Simulation summary

[HSE] TiCu3 [Pmmn]: theoretical band gap = 0.00 eV
[TASK] Ba2Mg2Sb2O [P63/mmc]: hole mass (harmonic mean over directions) = 0.332 m_e
[HSE] ZrTiO4 [C2], (001)-plane biaxial strain: +3%: theoretical band gap = 4.38 eV [expt.: unstrained ZrTiO4 (alloy, Pbcn): band gap = 3.65 eV (diffuse reflectance at room temperature)]
[r²SCAN] AgTlSe [Pnma], same cell size and shape as AgTlTe (remark: doubtful: a control may not isolate what it is meant to, or may not be quite as described): mean distance to the nearest neighbour = 2.925 Å, mean distance from the Se site to its 4 nearest neighbours = 2.917 Å
[GGA-PBEsol] ZrPtGe2 [P4/nmm], on the lattice of ZrCoGe2: resistivity at 300 K = 20.7 μΩ cm
[rigid-ion Morse (force field)] MnSiO3 [R-3], (0001)-plane biaxial strain: +1.6%: energy relative to the unstrained cell = 5.637 meV/atom, mean in-plane stress, positive in tension = 5.404 GPa
[PET-OMat-S (machine-learned potential)] Cd5SeTe4 [I-4m2]: shear modulus (Hill average) = 13.89 GPa, Young's modulus (Hill average) = 36.91 GPa, elastic constant C11 = 58.33 GPa, elastic constant C12 = 18.88 GPa, elastic constant C13 = 30.42 GPa, elastic constant C33 = 46.90 GPa
[HSE] MgHg3SeTe3 [R3m]: theoretical smallest direct gap = 0.203 eV
[PET-MAD-S 1.6 (machine-learned potential)] LaLuIr4B4N2 [Cmmm]: shear modulus (Hill average) = 92.04 GPa, Young's modulus (Hill average) = 241.9 GPa, highest zone-centre vibration of the computed cell = 1110 cm⁻¹, Poisson's ratio (Hill average) = 0.314, longitudinal speed of sound in a polycrystal = 5.149 km/s, transverse speed of sound in a polycrystal = 2.682 km/s
[r2SCAN+rVV10] MnTeF [P3m1] (remark: not the ground state): density of states within about 0.2 eV of the Fermi level = 0.248 states/eV per atom, mean Fermi velocity = 7.519 10⁵ m/s, spin polarisation near the Fermi level = 22.46 %, largest spin moment on one atom = 4.220 μB
[GGA-PBEsol] CoCuSn8 [C222], same cell size and shape as CuPtSn8: lowest optical phonon at the zone centre (negative if imaginary) = 38.32 cm⁻¹
[r²SCAN] ZrSi2CGe2 [Imm2], (100)-plane biaxial strain: -3%: volume = 18.3 Å³ per atom
[PET-MAD-S 1.6 (machine-learned potential)] Al3NP2 [P-4m2], ε_[001] = -1.5%, uniaxial: mean lattice thermal conductivity at 300 K = 40.81 W/(m K), lattice thermal conductivity across the c axis at 300 K = 45.32 W/(m K), lattice thermal conductivity along the c axis at 300 K = 31.78 W/(m K), mean lattice thermal conductivity at 300 K with a single isotope of each element = 40.81 W/(m K)
[r2SCAN+rVV10] TaSn3S5Se3 [Pm]: volume = 24.0 Å³ per atom
[HISS] NbMoW10 [P-1]: volume = 15.8 Å³ per atom
[r2SCAN+rVV10] MgZn2Se2Te [Cm]: volume = 25.6 Å³ per atom